First-principles data

## K3BiNb2O9 [P4mm, no. 99]
SevenNet-0 (machine-learned potential) results
remark: without LO-TO splitting
highest-frequency Γ mode without LO–TO splitting: 715 cm^-1

## HgZnS2 [P3m1, no. 156], -3.6% biaxial strain in (0001), no Poisson relaxation
PET-OMat-S+D3(BJ) (machine-learned potential) results
remark: without LO-TO splitting
highest-frequency Γ mode without LO–TO splitting: 363 cm^-1

## Pb2Pd3Ga [R-3m, no. 166]
PET-MAD-S 1.6 (machine-learned potential) results
remark: without LO-TO splitting
highest-frequency Γ mode without LO–TO splitting: 216 cm^-1

## GeZnO2 [P3m1, no. 156]
DFT-PBEsol results
remark: without LO-TO splitting
highest-frequency Γ mode without LO–TO splitting: 540 cm^-1

## Ge7Si3 [R3m]
PET-OMat-S (machine-learned potential) results
remark: without LO-TO splitting
highest-frequency Γ mode without LO–TO splitting: 454 cm^-1

## hcp Au [P63/mmc], +0.8% biaxial strain in the (11-20) plane
EAM (force field) results
remark: without LO-TO splitting
highest-frequency Γ mode without LO–TO splitting: 123 cm^-1

## tetragonal barium tetrafluorostannate, +3% strain along [110], no Poisson relaxation
PBE+D3(BJ) results
remark: without LO-TO splitting
highest-frequency Γ mode without LO–TO splitting: 447 cm^-1
lab value: BaSnF4 (P4/nmm): highest zone-centre phonon 467 cm⁻¹ (powder, Raman at ambient pressure)

## hexagonal close-packed titanium
DFT-PBEsol results
remark: without LO-TO splitting
highest-frequency Γ mode without LO–TO splitting: 192 cm^-1

## InNbO2S2 [P21, no. 4]
DFT-PBEsol results
remark: without LO-TO splitting
highest-frequency Γ mode without LO–TO splitting: 712 cm^-1

## Sr2TiSnO6 [I4/m, no. 87], +0.8% strain applied along the [100] axis
rigid-ion Morse (force field) results
remark: doubtful: this method may have relaxed the cell to another structure than the given one; without LO-TO splitting
highest-frequency Γ mode without LO–TO splitting: 867 cm^-1

## ilmenite zinc metastannate
DFT-PBE results
remark: without LO-TO splitting
highest-frequency Γ mode without LO–TO splitting: 584 cm^-1

## ThPt2Si2 [I4/mmm, no. 139], (100) in-plane biaxial strain of -3.6%
DFT-PBEsol results
remark: without LO-TO splitting
highest-frequency Γ mode without LO–TO splitting: 484 cm^-1

## GaAlSbBi [P3m1, no. 156], (0001) in-plane biaxial strain of +0.75%
DFT-PBE results
remark: without LO-TO splitting
highest-frequency Γ mode without LO–TO splitting: 297 cm^-1

## BaCaHf2O6 [P4/mmm, no. 123]
DFT (LDA) results
remark: without LO-TO splitting
highest-frequency Γ mode without LO–TO splitting: 843 cm^-1

## cobalt(II) iodide, free-standing 2D crystal
DFT-PBEsol results
remark: without LO-TO splitting
highest-frequency Γ mode without LO–TO splitting: 208 cm^-1

## Cu2Ga3Al3 [P-4m2]
PET-MAD-S 1.6 (machine-learned potential) results
remark: without LO-TO splitting
highest-frequency Γ mode without LO–TO splitting: 306 cm^-1

## ScBCO, sheet
DFT-PBEsol results
remark: without LO-TO splitting
highest-frequency Γ mode without LO–TO splitting: 728 cm^-1

## Zn2SSe [R-3m, no. 166]
DFT-PBEsol results
remark: without LO-TO splitting
highest-frequency Γ mode without LO–TO splitting: 236 cm^-1

## Na2PdBr3Cl [Amm2, no. 38]
DFT-PBEsol results
remark: without LO-TO splitting
highest-frequency Γ mode without LO–TO splitting: 315 cm^-1

## SiGe [P-6m2, no. 187], (10-10) in-plane biaxial strain of +2.4%
DFT (LDA) results
remark: without LO-TO splitting
highest-frequency Γ mode without LO–TO splitting: 480 cm^-1
lab value: Si0.5Ge0.5 (diamond-type random alloy, Fd-3m): highest zone-centre phonon 490 cm⁻¹ (film, 300 K, Raman scattering)

## tungsten disulfide, free-standing 2D crystal
PET-OMat-S (machine-learned potential) results
remark: without LO-TO splitting
highest-frequency Γ mode without LO–TO splitting: 425 cm^-1

## β-NiZn [Pm-3m, no. 221]
DFT-PBE results
remark: without LO-TO splitting
highest-frequency Γ mode without LO–TO splitting: 237 cm^-1

## MoSSe [P-6m2], +2.25% shear strain between [11-20] and [1-100]
SevenNet-0+D3(BJ) (machine-learned potential) results
remark: without LO-TO splitting
highest-frequency Γ mode without LO–TO splitting: 435 cm^-1
lab value: MoSSe (Janus 2H-type monolayer, P3m1): highest zone-centre phonon 441 cm⁻¹ (monolayer, 298 K, Raman)

## W3Mo3Co7 [R3m, no. 160]
EAM (force field) results
remark: without LO-TO splitting
highest-frequency Γ mode without LO–TO splitting: 390 cm^-1